First-principles data

1. AgCo₂Pd (space group P2/m): LDA density of states within about 0.4 eV of the Fermi level 1.229 states/eV per atom, spin polarisation near the Fermi level -74.81 %, largest spin moment on one atom 1.763 μB
2. zinc silicon nitride (space group R3m), (11-20) surface, film thickness 9.2 Å: PBE ionization energy 5.41 eV
3. InAl2As3 (space group Imm2), (010) surface, 18.7 Å film: PBEsol+D3(BJ) ionization energy 5.13 eV
4. hexagonal silver oxide (space group P-3m1), (10-11) surface, film thickness 12.1 Å: PBEsol density of states at the Fermi level 0.698 states/eV per atom
5. dititanium carbide (space group R-3m), (11-20) surface, film thickness 6.1 Å: PET-MAD-S 1.6 (machine-learned potential) surface energy 3.19 J/m2
6. CHfNTi (space group R3m), neutral H in an interstitial position (Hᵢ), calculated in a cell of 28 atoms: PW91 density of states within about 0.4 eV of the Fermi level 0.290 states/eV per atom
7. platinum silicide, thin (010)-oriented layer, around 7 angstroms thick, outermost platinum swapped out for cobalt: PBEsol work function 4.79 eV
8. ordered Ga₀.₅Al₁.₅O₃ (space group R3), neutral O interstitial (Oᵢ), relative to the pure elements, supercell of 40 atoms: PBEsol defect formation energy 3.25 eV
9. Ga4SeS3 (space group P3m1), neutral Ga-on-Se antisite, under -0.8% of biaxial strain in the (0001) plane, 32-atom cell, from the pure elements: rev-vdW-DF2 defect formation energy 2.73 eV
10. ordered MoS₀.₅SeTe₀.₅ (space group P3m1), neutral Se vacancy (VSe) (site 1 of 2), calculated in a cell of 24 atoms: PBEsol net spin moment of the cell 0.042 μB, largest spin moment on one atom 0.015 μB
11. tantalum pentoxide (space group Pmmn), Mo-for-Ta substitution (MoTa), 12.5% Mo doping: PBEsol (remark: doubtful) net spin moment of the cell 0.000 μB, largest spin moment on one atom 0.000 μB
12. stishovite (silica), (110) surface, film thickness 14.7 Å: r2SCAN ionization energy 8.20 eV; vs experiment: SiO2 (amorphous): ionisation energy 9.4 eV
13. Rb2KF3 (space group C2/c): PBEsol energy of formation -2.68 eV/atom
14. Nb₂O₁₆SbTaY₄ (space group C2): PBEsol energy of mixing from Y2TaNbO8 and Y2SbNbO8 in the C2 structure -0.887 meV/atom
15. ordered Si₀.₅Sn₀.₅ (space group F-43m), (110) surface, d_slab = 4.3 Å, hydrogen termination: PBE computed smallest direct gap 2.001 eV
16. ordered W₀.₇₅Mo₀.₂₅S₂ (space group Pmm2): HSE06 computed widest gap near the Fermi level 1.385 eV, computed gap between filled and empty levels 1.385 eV; vs experiment: W0.75Mo0.25S2 (alloy, P63/mmc): band gap 2.27 eV (1 layer, 300 K, scanning tunnelling spectroscopy)
17. α-quartz germanium dioxide, (0001) surface, film thickness 9.5 Å: LDA ionization energy 8.56 eV
18. Al₂CoMn (space group P4/mmm): PET-OMat-S (machine-learned potential) volume 12.2 Å³/atom
19. AgCuNiSn (space group Pm): PBE density of states within about 0.4 eV of the Fermi level 0.446 states/eV per atom
20. ordered PtGe₀.₅Si₀.₅ (space group Pm), Sb-for-Ge substitution (SbGe) (site 3 of 4), 25% Sb doping: WC density of states within about 0.4 eV of the Fermi level 0.303 states/eV per atom
21. Nb₂O₆PbSr (space group I-42m): PBE computed band gap 0.00 eV
22. Al₄W (space group P1), neutral Al vacancy (VAl) (site 1 of 7), calculated in a cell of 30 atoms: SCAN (remark: doubtful) density of states within about 0.4 eV of the Fermi level 0.403 states/eV per atom
23. C₅Hf₃W₃ (space group Cm): revPBE density of states within about 0.4 eV of the Fermi level 0.355 states/eV per atom
24. FeAlF5 (space group Immm): PBE energy of formation -2.82 eV/atom